{"formula": "RuAsP", "sg": "Pmn21", "case": "+1% biaxial strain in the (001) plane", "xc": "TPSS", "calculated band gap [eV]": 0.46, "experimental value": "unstrained RuAsP (phase not stated): optical gap 0.8 eV (298 K, approximate, sintered powder, diffuse reflectance)"}
{"formula": "O3RuSb", "sg": "#161", "xc": "HSE06", "remark": "doubtful: it relaxed to a cell whose proportions differ from the given one's by over 8%", "calculated band gap [eV]": 0.00}
{"formula": "ordered Ga0.5Al0.5N", "sg": "#160", "case": "uniaxial [11-20] strain of -0.5%", "xc": "HSE06", "calculated band gap [eV]": 4.01}
{"formula": "zinc blende boron monophosphide", "sg": "#216", "xc": "MN15-L", "calculated band gap [eV]": 1.37, "experimental value": "band gap 2.0 eV (300 K)"}
{"formula": "Mo2Al3", "sg": "Fdd2", "case": "on the lattice of Nb2Al3", "xc": "HISS+SOC", "calculated band gap [eV]": 0.00}
{"formula": "vanadium trichloride (VCl3)", "sg": "#167", "xc": "r2SCAN", "calculated band gap [eV]": 0.00, "experimental value": "VCl3 (R-3): band gap 2.08 eV (film, 1 layer, 4.3 K, scanning tunnelling spectroscopy)"}
{"formula": "Br2CY2", "sg": "#166", "case": "under +2.4% shear between [11-20] and [0001]", "xc": "DD-RSH-CAM", "calculated band gap [eV]": 1.87}
{"formula": "AgGa2In3S4Se4", "sg": "#81", "xc": "HSE06", "calculated band gap [eV]": 1.27}
{"formula": "BiF2SbSr2Zn2", "sg": "#99", "xc": "HSE12s", "calculated band gap [eV]": 0.51}
{"formula": "SrRhNi", "sg": "Imma", "case": "on the lattice of CaRhNi", "xc": "PBEsol", "calculated band gap [eV]": 0.00}
{"formula": "Ag3NbS3Se", "sg": "R3m", "case": "on the lattice of Ag3VS3Se", "xc": "r2SCANh+SOC", "calculated band gap [eV]": 2.37}
{"formula": "NbP", "sg": "I41md", "xc": "PBEsol+DMFT", "calculated band gap [eV]": 0.00, "experimental value": "band gap 0 eV (non-centrosymmetric tetragonal, metallic, no gap)"}
{"formula": "Ag2In", "sg": "#63", "xc": "HSE06", "calculated band gap [eV]": 0.00}
{"formula": "aluminium monoxycarbide (Al2CO)", "sg": "#115", "case": "(001) plane strained biaxially by +2%", "xc": "RS-DDH", "calculated band gap [eV]": 2.51}
{"formula": "LaSbO4", "sg": "I41/a", "xc": "HISS", "calculated band gap [eV]": 5.84}
{"formula": "BaCaFeSe6Sr", "sg": "#216", "xc": "r2SCAN+rVV10", "calculated band gap [eV]": 0.00}
{"formula": "CaP2RhRu", "sg": "#119", "case": "lattice parameters set to SrRuRhP2 values", "xc": "HSE03", "calculated band gap [eV]": 0.00}
{"formula": "GeSe2", "sg": "P3121", "xc": "MGGAC", "calculated band gap [eV]": 2.11, "experimental value": "GeSe2 (amorphous): optical gap 2.1 eV (298 K)"}
{"formula": "Ca2V2O7", "sg": "P-1", "case": "+2% biaxial strain in the (001) plane", "xc": "r2SCAN+D3(BJ)-ATM", "calculated band gap [eV]": 3.15, "experimental value": "unstrained Ca2V2O7 (P-1): band gap 2.67 eV (powder, UV-visible absorption edge)"}
{"formula": "Br6GeRbSc", "sg": "#149", "xc": "HSE06", "calculated band gap [eV]": 3.87}
{"formula": "C4SiTaV2", "sg": "#156", "case": "(10-10) plane strained biaxially by -2%", "xc": "HSE06", "calculated band gap [eV]": 0.00}
{"formula": "AgInTe2O8", "sg": "C2/m", "case": "+1.5% biaxial strain in the (001) plane", "xc": "r2SCAN+SOC", "calculated band gap [eV]": 0.29}
{"formula": "IrMoO6Ru", "sg": "#156", "case": "(0001) plane strained biaxially by +1%", "xc": "revTPSS", "calculated band gap [eV]": 0.00}
{"formula": "ordered Cd0.2Zn0.8O", "sg": "#160", "xc": "revPBE0+SOC", "calculated band gap [eV]": 2.45}